First-principles data

| Formula | Symmetry | System | Theory | Remark | Result | experiment |
|---|---|---|---|---|---|---|
| GaNbTe2 | P-3m1 | on the lattice of ScNbTe2 | DFT-PBE | - | electronic density of states near the Fermi level (within about 0.2 eV) 0.399 states/eV per atom; Fermi-surface average of v_F 3.925 10⁵ m/s | - |
| SrBaHf2O6 | No. 123 | +0.8% (110) biaxial strain | PBE0@PBE | - | theoretical E_gap 6.01 eV | - |
| Ge2Bi2Te5 | No. 8 | uniaxially strained by +1.5% along [100] | PET-MAD-S 1.6 (machine-learned potential) | - | cell volume per atom 33.7 Å^3/atom | - |
| NbWCo4 | No. 187 | +3.6% [0001]/[1-100] shear strain | DFT-PBEsol | - | electronic density of states near the Fermi level (within about 0.4 eV) 1.478 states/eV per atom; total energy per atom referenced to zero strain 4.594 meV/atom; shearing stress (τ) 3.415 GPa | - |
| GeSc2Se2Te2 | No. 44 | - | DFT (LDA) | doubtful | largest Te–ligand distance in the first coordination shell 2.924 Å | - |
| SnGe4SiN8 | No. 160 | - | PET-OMAD-S (machine-learned potential) | - | bulk modulus B 232 GPa | - |
| M-YTaO4 | C2/c | - | WC | doubtful: it includes the strain energy of another functional's geometry | E_form -3.34 eV atom⁻¹ | formation enthalpy = -2067 kJ/mol (powder, 298 K, oxide melt solution calorimetry) |
| In3GaN4 | No. 8 | -1.2% (100) biaxial strain | DFT-PBEsol | - | largest Ga–ligand distance in the first coordination shell 2.013 Å; strain perpendicular to the (100) plane 0.841 % | - |
| NiSi2 | No. 139 | - | DFT-r2SCAN | - | bulk modulus B 146 GPa | - |
| YBCO (YBa2Cu3O7) | - | -1% biaxial strain in the (001) plane | DFT-r2SCAN | - | largest O–ligand distance in the first coordination shell 1.937 Å; strain perpendicular to the (001) plane 0.913 % | - |
| MnGaAlS4 | - | isolated sheet | DFT-PBE | - | magnetic moment 0.64 Bohr magnetons per atom | - |
| CdIn2Se4 | P-42m | +1% biaxial strain in the (001) plane, other dimensions held | DFT-r2SCAN | - | theoretical E_gap 1.30 eV | unstrained CdIn2Se4 (P-42m): band gap = 1.55 eV (photocurrent spectral response in a photoelectrochemical cell) |
| GaAl4Sb5 | Imm2 | -1% uniaxial strain along [010] | PET-MAD-S 1.6 (machine-learned potential) | - | cell volume per atom 29.3 Å^3/atom | - |
| cuprite Cu2O | - | - | DFT-r2SCAN | without LO-TO splitting | highest-frequency Γ mode without LO–TO splitting 646 cm⁻¹ | highest zone-centre phonon = 605 cm⁻¹ (cuprite, single crystal, infrared reflectance with Kramers-Kronig transformation) |
| CsSrCl3 | No. 63 | -0.75% (100) biaxial strain | SevenNet-l3i5+D3(BJ) (machine-learned potential) | - | cell volume per atom 33.6 Å^3/atom | - |
| Pt3IrSi4 | Pm | - | DFT-PBE | - | cell volume per atom 15.1 Å^3/atom | - |